Within r2SCAN on r2SCAN+rVV10 geometries, an N atom (bonded to N and C, and to Si of the surface) of intact adsorbed benzotriazole on bare Si(100) p(2×2) surface with tilted dimers (coverage 0.85 per nm²) (remark: less sure, as electrons probably drifted into a level that the hole pulls down) is found to have a Bader charge on N in the core-hole state, including the charge of the hole of -1.00 e and an adsorbate Bader electron gain in the core-hole state (overstates charge transfer) of 0.44.

Within scalar-relativistic LDA, an isolated Mo⁰–La⁰ atom pair (lowest electronic state found, head-on collision, by centre-of-mass energy) (remark: not checked against measurements) is found to have a minimum approach distance at an energy of 1 eV of 1.746 Å, a minimum approach distance at an energy of 3 eV of 1.700 Å, a minimum approach distance at an energy of 10 eV of 1.594 Å, a minimum approach distance at an energy of 30 eV of 1.431 Å, a minimum approach distance at an energy of 100 eV of 1.197 Å and a minimum approach distance at an energy of 300 eV of 0.961 Å.

Within r2SCAN, NbN (niobium nitride) (space group P-6m2) is found to have a K_0 of 332 GPa. Experiment gives NbN (hexagonal epsilon-NbN, P63/mmc) a bulk modulus of 360 GPa (powder, synchrotron XRD in diamond-anvil cell).

the gas-phase dissociative ionization e⁻ + TaH2F2 → TaH2F⁺ + F + 2 e⁻ was studied in CCSD(T)//ωB97X-D3(BJ) (remark: not checked against measurements), where its 0 K thermochemical threshold energy equals 14.59 eV.